Computed values

At the PET-OMat-S (machine-learned potential) level, rhombohedral Cd2Zn3SSe4 (R3m, #160) shows a Voigt–Reuss–Hill shear modulus of 21.81 GPa, a modulus of elasticity (Hill average) of 57.36 GPa, an elastic tensor component C11 of 84.15 GPa, an elastic tensor component C12 of 35.79 GPa, an elastic tensor component C13 of 32.16 GPa and an elastic tensor component C33 of 97.14 GPa.
At the DFT (r2SCAN) level, orthorhombic LiZn2GaAl (F222, #22) shows a c lattice constant of 11.94 Å, a D_calc of 4.479 g/cc, an average nearest-neighbor distance of 2.590 Å and a mean Li–neighbor distance (16 nearest neighbors) of 3.246 Å.
Experiment gives unstrained ZrGeO4 (I41/a) a highest zone-centre phonon of 802 cm⁻¹ (powder, Raman spectroscopy). At the DFT (r2SCAN) level, scheelite zirconium germanate ((001)-plane biaxial strain: +4.5%, cell clamped out of plane) (remark: without LO-TO splitting) shows a highest-frequency Γ mode without LO–TO splitting of 699 cm^-1.
At the hybrid DFT (HSE06) level, rhombohedral BaSr2Mn2O8 (R3m, #160) (remark: doubtful: the cell and its end members may not have kept one structure) shows a ΔE_mix vs. R-3m Ba3Mn2O8 and R-3m Sr3Mn2O8 of 14.29 meV atom⁻¹.
According to optB88-vdW, monoclinic Cs2HfCl4Br2 (C2/m, #12) ((100) plane strained biaxially by +1%) has a cell volume per atom of 32.5 A^3/atom.
According to DFT (PBEsol), W3Ta8Mo (Immm) has a density of states within about 0.4 eV of the Fermi energy of 0.941 states/eV per atom.
According to DFT (PBEsol), CuO (F-43m) (+2.4% uniaxial strain along [110]) has a density of states within about 0.2 eV of the Fermi energy of 1.166 states/eV per atom, an average band velocity magnitude at E_F of 2.791 10⁵ m/s, a strain energy of 0.979 meV atom⁻¹ and a σ (uniaxial, tension positive) of 1.290 GPa.
According to r²SCAN+SOC, trigonal Cd5ZnSe2Te4 (P3m1, #156) has a formation energy from the elements of -0.61 eV per atom.
At the DFT (PBEsol) level, trigonal TiCrSi3C5 (P3m1, #156) shows a formation energy from the elements of 0.03 eV per atom.
At the DFT (r2SCAN) level, orthorhombic Li4CuAsBrCl (Imm2, #44) shows a formation energy from the elements of -1.08 eV per atom.
Measurements on InSe (P-6m2) find a = 4.005, c = 16.64 Å (X-ray diffraction). Measurements on InSe (rhombohedral, R3m) find a density of 5.59 g/cm³. At the HSE06+D3 level, epsilon-indium monoselenide shows an a of 4.028 Å, a c lattice constant of 17.11 Å, a D_calc of 5.352 g/cc, an average nearest-neighbor distance of 2.640 Å, a smallest first-neighbour distance of selenium of 2.639 Å and a longest Se–neighbour distance in the first coordination sphere of 2.640 Å.
At the DFT (PBEsol) level, Ca2MgS3 (P-3m1) (remark: without LO-TO splitting) shows a highest-frequency Γ mode without LO–TO splitting of 342 cm^-1.
According to DFT (r2SCAN), tetragonal Cs2KRbCa4Sb4 (I4mm, #107) has a D_calc of 3.414 g/cc, an average nearest-neighbor distance of 3.386 Å, an a of 7.654 Å, a c lattice constant of 17.23 Å, a mean Rb–neighbor distance (14 nearest neighbors) of 4.255 Å and a mean K–neighbor distance (14 nearest neighbors) of 4.240 Å.
At the DFT (PBEsol) level, tetragonal ordered Sr0.8Ca0.2Te (I4/mmm, #139) shows a static dielectric constant ε_0 of 12.1.
According to DFT (r2SCAN), Ru2NiAl3 (P-3m1) (+4.5% biaxial strain in the (0001) plane, other dimensions held) has a density of states within about 0.2 eV of the Fermi energy of 0.242 states/eV per atom, a strain energy of 71.70 meV atom⁻¹ and a ⟨σ_∥⟩ (tension positive) of 18.01 GPa.
According to DFT (PBEsol), trigonal Mg2CdZn3O6 (P3m1, #156) ((10-10) plane strained biaxially by -1.6%) has a static dielectric constant ε_0 of 18.8.
At the GAM level, orthorhombic Pb3CdTe2S2 (Pmmm, #47) shows a cell volume per atom of 32.5 A^3/atom.
At the rev-vdW-DF2 level, trigonal HgGaI (P3m1, #156) shows a Voigt–Reuss–Hill shear modulus of 8.01 GPa, a modulus of elasticity (Hill average) of 20.46 GPa, an elastic tensor component C11 of 30.50 GPa, an elastic tensor component C12 of 9.77 GPa and an elastic tensor component C13 of 12.11 GPa.
At the DFT (PBEsol) level, RaSrBr4 (R-3m) (+2% biaxial strain in the (0001) plane) (remark: without LO-TO splitting) shows a highest-frequency Γ mode without LO–TO splitting of 124 cm^-1.
At the DFT (r2SCAN) level, orthorhombic ZrNiB4 (Cmmm, #65) shows a density of states within about 0.4 eV of the Fermi energy of 0.295 states/eV per atom.
At the hybrid DFT (HSE06) level, Zr2MoAu (P4/mmm) shows a lowest optical phonon frequency at Γ (imaginary shown as negative) of 93.15 cm^-1.
According to DFT (r2SCAN), hexagonal CsPbSb (P6_3mc, #186) has an electron effective mass m* of 0.37 m_0.
According to PET-OMAD-S (machine-learned potential), tetragonal BeZn3S4 (P-4m2, #115) has a formation energy from the elements of -0.88 eV per atom.
According to hybrid DFT (HSE06), orthorhombic Cr3Ru (Immm, #71) has a density of states within about 0.2 eV of the Fermi energy of 0.767 states/eV per atom, an average band velocity magnitude at E_F of 4.681 10⁵ m/s, a Voigt–Reuss–Hill shear modulus of 151.9 GPa, a modulus of elasticity (Hill average) of 390.7 GPa, a Poisson's ratio (Hill) of 0.286 and a longitudinal sound velocity v_l (polycrystalline) of 7.480 km s⁻¹.